{"formula": "NaIn3P2Te2", "sg": "P-4m2", "case": "(001)-plane biaxial strain: -2%", "xc": "PBEsol", "atomic volume [Å3/atom]": 30}
{"formula": "ScV3O6", "sg": "R3", "xc": "MACE-MPA-0 (machine-learned potential)", "remark": "without LO-TO splitting", "highest optical phonon frequency at Γ [cm⁻¹]": 681}
{"formula": "BeMgZn2S4", "sg": "P-42m", "case": "(100)-plane biaxial strain: -0.5%", "xc": "PBEsol", "lowest zone-centre optic mode frequency (negative when imaginary) [cm⁻¹]": 89.89, "one-third of the trace of the high-frequency dielectric tensor": 5.426, "static refractive index n(0) averaged over directions": 2.329}
{"formula": "CdHg2ZnS4", "sg": "Amm2", "xc": "PBEsol+U", "remark": "doubtful: the gap is so narrow that the bands may be inverted", "harmonic mean of the directional hole effective masses [m_e]": 0.121}
{"formula": "Pd3Se2", "sg": "R32", "case": "at a pressure of 10 GPa", "xc": "HSE06", "electronic DOS in a window of about ±0.2 eV centered on the Fermi energy [states/eV per atom]": 0.270}
{"formula": "Ti2HfSb", "sg": "P4/mmm", "case": "on the lattice of Ti2NbSb", "xc": "r2SCAN", "avg. NN distance rNN [Å]": 2.862, "average nearest-neighbor distance at the 10-coordinate Hf site [Å]": 2.930}
{"formula": "Cu3In", "sg": "Pm-3m", "case": "at the lattice parameters of Cu3Al", "xc": "MS2", "electronic DOS in a window of about ±0.2 eV centered on the Fermi energy [states/eV per atom]": 0.257, "average Fermi velocity [10⁵ m/s]": 12.24}
{"formula": "Ta2O5 (tantalum pentoxide)", "sg": "Cmmm", "case": "(100)-plane biaxial strain: +2.4%", "xc": "SevenNet-0 (machine-learned potential)", "atomic volume [Å3/atom]": 15, "lab value": "unstrained Ta2O5 (Pmmm): volume = 12.73 Å³/atom (diffraction)"}
{"formula": "ZrOHI", "sg": "R-3m", "xc": "r²SCAN+D3(BJ)", "ΔHf [eV atom⁻¹]": -1.9}
{"formula": "TaWMoAs3", "sg": "R3", "case": "at the lattice parameters of TaWMoP3", "xc": "PBEsol", "room-temperature resistivity [micro-ohm cm]": 13}
{"formula": "K2AgSb", "sg": "Cmcm", "xc": "rev-vdW-DF2", "ΔHf [eV atom⁻¹]": -0.4}
{"formula": "RaCd2Sb2", "sg": "P-3m1", "xc": "PBEsol", "lowest zone-centre optic mode frequency (negative when imaginary) [cm⁻¹]": 37.17}